[PBE+U] NaTl2CoF6 (P-1): net moment = 0.00 μB per atom
[BKS (force field)] alpha-cristobalite silica (P4₁2₁2), +2.25% shear deformation between [110] and [001]: energy relative to the unstrained cell = 1.499 meV/atom, shear stress = 1.623 GPa
[SCAN] Co1 In1 Ni1 (P6₃/mmc), pressure: 16 GPa (remark: doubtful): largest spin moment on one atom = 1.385 μB
[r2SCAN] KLaRuO4 (I4mm), +4.5% biaxial strain in the (001) plane, other dimensions held: density of states at the Fermi level = 0.811 states/eV per atom, energy relative to the unstrained cell = 54.69 meV/atom, mean in-plane stress, positive in tension = 12.15 GPa
[MACE-MPA-0 (machine-learned potential)] C1 Mo1 N1 Ti1 (R3m): lowest optical phonon at the zone centre (negative if imaginary) = 56.01 cm⁻¹
[PET-OMat-S (machine-learned potential)] C3 N4 Ti7 (I4mm): bulk modulus = 256 GPa
[PW91] As2 Na1 Sn2 (R-3m), uniaxial strain ε = +2.4% along [1-100]: volume = 27.5 Å³ per atom [experiment: unstrained As2 Na1 Sn2 (R-3m): volume = 25.55 Å³/atom (diffraction)]
[r2SCAN] C1 Si3 (P3m1), -1.2% biaxial strain parallel to (0001): lattice constant a = 3.376 Å, lattice constant c = 11.71 Å, density = 2.764 g/cm³, mean distance to the nearest neighbour = 2.039 Å, shortest distance from C to its first shell of neighbours = 1.906 Å, longest distance from C to its first shell of neighbours = 2.031 Å
[LDA] Mo6 Ni1 Ru1 (Pm-3), uniaxial strain ε = -3% along [001]: density of states within about 0.2 eV of the Fermi level = 1.259 states/eV per atom
[r2SCAN+D3(BJ)] IGZO (R3m): calculated smallest direct gap = 1.719 eV [experiment: InGaZnO4 (R-3m): band gap = 3.5 eV (single crystal)]
[SCAN] Al1 In1 N2 (P4/mmm): volume = 10.7 Å³ per atom
[LDA] O8 Si1 Ti3 (R-3): energy of formation = -3.10 eV per atom
[PBE] Fe4 In2 Nb1 Ta1 (R-3m): volume = 14.3 Å³ per atom
[r2SCAN+rVV10] O1 S1 Sn1 (P2₁3): mean electron mass = 0.09 electron masses
[rigid-ion Morse (force field)] Ba2 O6 Ti1 Zr1 (P4/mmm), uniaxial strain ε = +1.6% along [001]: volume = 14.0 Å³ per atom
[PBEsol] K2Na2OI2 (I4/mmm): lattice constant a = 5.235 Å, lattice constant c = 15.51 Å, density = 3.078 g/cm³, mean distance to the nearest neighbour = 2.587 Å, shortest distance from I to its first shell of neighbours = 3.099 Å, longest distance from I to its first shell of neighbours = 3.099 Å
[r2SCAN] tetragonal perovskite calcium manganite: largest spin moment on one atom = 2.716 μB [experiment: CaMnO3 (perovskite, Pnma): ordered moment = 2.6 μB (for Mn, neutron diffraction)]
[PBEsol] ZrNb2TiSi4 (Pmm2) (remark: doubtful: the k-mesh, or the interpolation on it, may be too coarse): density of states within about 0.2 eV of the Fermi level = 0.486 states/eV per atom
[PBEsol] As2 Mg1 Sn1 (R3m), uniaxial strain ε = -0.75% along [11-20] (remark: doubtful: the k-mesh, or the interpolation on it, may be too coarse): density of states within about 0.2 eV of the Fermi level = 0.074 states/eV per atom
[PBE] O4 Si1 Sn1 (P2): calculated band gap = 2.77 eV
[PBE] Pb2AsTaO6 (Fm-3m): mean electron mass = 0.31 electron masses
[PBE] Cu2 Mg1 Se2 (P-4m2): lattice constant a = 4.348 Å, lattice constant c = 5.357 Å, density = 5.072 g/cm³, mean distance to the nearest neighbour = 2.546 Å, shortest distance from Se to its first shell of neighbours = 2.513 Å, longest distance from Se to its first shell of neighbours = 2.595 Å
[PBE+U] F9 Fe2 K3 Ni1 (P4/mmm): largest spin moment on one atom = 3.790 μB
[PBEsol] W2MoCrC4 (Cm): density of states within about 0.4 eV of the Fermi level = 0.239 states/eV per atom, energy relative to the Pmm2 order with 44% unlike pairs = -3.653 meV/atom